DFT results

At the PET-OMat-S (machine-learned potential) level, Ba2PtCu [R3m, no. 160] shows an elastic stiffness coefficient c11 of 50.64 GPa, an elastic stiffness coefficient c12 of 23.08 GPa, an elastic stiffness coefficient c13 of -0.10 GPa, an elastic stiffness coefficient c33 of -0.44 GPa and an elastic stiffness coefficient c44 of -0.19 GPa.
According to LDA, tetragonal YSi2 (remark: doubtful: it includes the strain energy of another functional's geometry) has a formation energy of -0.63 eV per atom.
According to r2SCAN, Fe3Pd2Pt2Ni [I4mm] (1 + 1 superlattice) has a total magnetic moment per atom of 1.50 μB per atom.
At the r2SCAN level, Hf2Al3 [Fdd2, no. 43] shows a formation energy of -0.48 eV per atom.
According to optB86b-vdW, TaAl2 [Pnma, no. 62] (remark: doubtful: it includes the strain energy of another functional's geometry) has a formation energy of -0.26 eV per atom.
According to LDA, Nb3Ti2Mo2 [R-3m, no. 166] (remark: doubtful: it includes the strain energy of another functional's geometry) has a formation energy of -0.06 eV per atom.
At the r2SCAN level, TaNb2In [P2/m, no. 10] (1/1 SL) shows an average distance from Ta to its 6 nearest neighbors of 3.011 Å and an average distance from In to its 6 nearest neighbors of 3.057 Å.
According to PBEsol, B1 ScN has a bulk modulus K of 214 GPa. Experimentally, ScN (Fm-3m) has a bulk modulus of 221 GPa (powder, synchrotron XRD in a diamond anvil cell to 53.9 GPa).
At the HSE06 level, CdSiN2 [I-42d, no. 122] shows a volume of 11.8 A^3/atom.
At the PBEsol level, Fe6ScAlN [P4mm, no. 99] (1/1 SL) shows a ρ of 6.968 g/cm³, an avg. NN distance rNN of 2.172 Å, a length of lattice vector a of 3.759 Å, a unit cell dimension c of 7.099 Å, an average distance from Sc to its 12 nearest neighbors of 2.674 Å and an average distance from Al to its 12 nearest neighbors of 2.552 Å.
According to r2SCAN, VAu2 [Immm, no. 71] (remark: doubtful: it relaxed to a cell whose proportions differ from the given one's by over 8%) has a formation energy of -0.13 eV per atom.
According to RPA@r2SCAN, NaSrHgBi [F-43m] has a formation energy of -0.69 eV per atom.
At the HSE06 level, SrPtSi2Ge [I4mm] shows a density of states N(E) averaged over approximately EF ± 0.4 eV of 0.249 states/eV per atom.
According to HSE06, ScCoBC [Pmm2, no. 25] (3/3 SL) has a formation energy of -0.19 eV per atom.
At the PBEsol level, Ta3Ni2 [I4/mmm, no. 139] shows a volume of 14.8 A^3/atom.
At the PBEsol level, ZrSnS4 [I-4] shows a static εr of 10.4.